Simulation summary

SrCu2O3 (strontium copper oxide) [Pmmn], ε_[001] = -0.5%, uniaxial
functional: r2SCAN
atomic volume: 13.1 Å³/atom

ordered Sn0.1Si0.4Ge0.5 [Imm2]
functional: HISS
atomic volume: 22.3 Å³/atom

Al5PAs4 [I-4m2]
functional: PET-OMAD-S (machine-learned potential)
atomic volume: 22.4 Å³/atom

Cu2CdSiS2Se2 [Fmm2]
functional: LDA
atomic volume: 19.6 Å³/atom

1T-PdS2 [P-3m1]
functional: r2SCAN+rVV10
atomic volume: 17.5 Å³/atom
lab value: PdS2 (Pbca): volume 18.99 Å³/atom (diffraction)

TiSi4TaC6 [P3m1]
functional: r2SCAN+SOC
atomic volume: 11.4 Å³/atom

CuBSSe [I2_12_12_1]
functional: PBEsol
atomic volume: 15.1 Å³/atom

Sc2Te (scandium telluride) [P-3m1]
functional: PBEsol
atomic volume: 25.3 Å³/atom

Mg2Cu3S4Te [R3m]
functional: PBEsol
atomic volume: 20.4 Å³/atom

ordered ScAl0.5In0.5 [Fm-3m]
functional: MS0
atomic volume: 21.0 Å³/atom

Ta2V3N5 [P-6m2]
functional: HSE06
atomic volume: 9.3 Å³/atom

TlInCl4Br2 [P1]
functional: vdW-DF-cx
atomic volume: 29.2 Å³/atom

Pt2CuAl [P4/mmm]
functional: PBEsol
atomic volume: 13.6 Å³/atom

Ag2ZnSnS4 [I-42m], +0.5% biaxial strain in the (001) plane
functional: PET-OMAD-S (machine-learned potential)
atomic volume: 22.3 Å³/atom

CuSiAsTe [R3m]
functional: HSE12+SOC
atomic volume: 23.4 Å³/atom

RbIn4I5 (rubidium indium iodide) [I4/m]
functional: LDA
atomic volume: 39.4 Å³/atom

Pb2CdSn3Se6 (lead cadmium tin selenide) [C2/m]
functional: r2SCAN
atomic volume: 27.7 Å³/atom

Lu2Mn3NiSi4 [C222]
functional: PBEsol
atomic volume: 14.5 Å³/atom

SnMg3O4 (tin magnesium oxide) [P-4m2]
functional: HSE06
atomic volume: 13.5 Å³/atom

2H-barium nickel trioxide [P6_3/mmc], +2% (0001) biaxial strain
functional: PET-OMAD-S (machine-learned potential)
atomic volume: 13.4 Å³/atom
lab value: unstrained BaNiO3 (P63/mmc): volume 13.20 Å³/atom (diffraction)

ordered Cd0.25Zn0.75Te [P-4m2], +1.6% (001) biaxial strain
functional: LDA
atomic volume: 29.6 Å³/atom

VTaGe4 (vanadium tantalum germanide) [C2/m], P = 20 GPa
functional: LDA
atomic volume: 13.6 Å³/atom

SiGe3N4O2 [P1]
functional: SevenNet-0 (machine-learned potential)
atomic volume: 13.7 Å³/atom

Bi3SbS3Te3 [Pm]
functional: r2SCAN+D3(BJ)
atomic volume: 30.0 Å³/atom